{"formula": "Ge3Si", "sg": "I-42d", "xc": "PBEsol", "volume [Å³ per atom]": 22.0}
{"formula": "trigonal At1 O6 Rh1 Sr1", "sg": "No. 149", "xc": "HSE06", "volume [Å³ per atom]": 14.7}
{"formula": "monoclinic Cd2 Mg2 S5 Zn1", "sg": "No. 8", "xc": "r2SCAN", "volume [Å³ per atom]": 23.0}
{"formula": "AgAuIn2Te8", "sg": "P-1", "xc": "r2SCAN", "volume [Å³ per atom]": 30.5}
{"formula": "monoclinic Ge2 Pd3 Ru1 Si2", "sg": "No. 6", "xc": "PBEsol", "volume [Å³ per atom]": 14.8}
{"formula": "Li5Cu", "sg": "Amm2", "xc": "PET-MAD-S 1.6 (machine-learned potential)", "volume [Å³ per atom]": 16.6}
{"formula": "tetragonal Ag3 Pt4", "sg": "No. 139", "xc": "r2SCAN", "volume [Å³ per atom]": 16.1}
{"formula": "monoclinic Ba1 Bi2 In3", "sg": "No. 12", "xc": "r2SCAN", "volume [Å³ per atom]": 33.4}
{"formula": "Sn2Ge2STe3", "sg": "P-1", "xc": "HSE06", "volume [Å³ per atom]": 27.6}
{"formula": "monoclinic Al2 In4 Sr3", "sg": "No. 12", "xc": "r²SCAN+D3(BJ)-ATM", "volume [Å³ per atom]": 28.7}
{"formula": "triclinic Al2 B2 Ga1 In1 Sb6", "sg": "No. 1", "xc": "r²SCAN+D3(BJ)", "volume [Å³ per atom]": 25.8}
{"formula": "rhombohedral Ba1 Cu1 Ir1 Rh1", "sg": "No. 160", "xc": "PET-OMat-S (machine-learned potential)", "volume [Å³ per atom]": 23.0}
{"formula": "Cd3O2Cl2", "sg": "P21/c", "xc": "LDA", "volume [Å³ per atom]": 17.6}
{"formula": "Mn2Co8Al5In", "sg": "P2/m", "xc": "SevenNet-0 (machine-learned potential)", "volume [Å³ per atom]": 12.0}
{"formula": "tetragonal Na2 O4 Rb1 Sb1", "sg": "No. 121", "xc": "MACE-MPA-0 (machine-learned potential)", "volume [Å³ per atom]": 17.9}
{"formula": "rhombohedral Al1 Ba2 Zn1", "sg": "No. 160", "xc": "r2SCAN", "volume [Å³ per atom]": 41.1}
{"formula": "tetragonal ordered Mg0.2Cd0.8O", "sg": "No. 87", "xc": "r2SCAN", "volume [Å³ per atom]": 12.5}
{"formula": "hexagonal Al3 Rh1 Sc3 Sn2", "sg": "No. 189", "xc": "r²SCAN+D3(BJ)+SOC", "volume [Å³ per atom]": 19.1}
{"formula": "Y3Al", "sg": "Pm-3m", "xc": "PET-OMat-S (machine-learned potential)", "volume [Å³ per atom]": 27.3}
{"formula": "CuPtCo2O4", "sg": "P2/m", "xc": "r2SCAN", "volume [Å³ per atom]": 10.0}
{"formula": "tetragonal ordered Hf0.5Ti0.5Ni4", "sg": "No. 83", "xc": "optB88-vdW", "volume [Å³ per atom]": 12.1}
{"formula": "cubic tellurium", "sg": "No. 221", "xc": "r2SCAN", "volume [Å³ per atom]": 32.5, "measured": "Te (P3121): volume = 33.99 Å³/atom (diffraction)"}
{"formula": "monoclinic Cu4 Zn1", "sg": "No. 12", "xc": "r2SCAN", "volume [Å³ per atom]": 11.9}
{"formula": "Zr6VNiO2", "sg": "Amm2", "xc": "r2SCAN", "volume [Å³ per atom]": 16.6}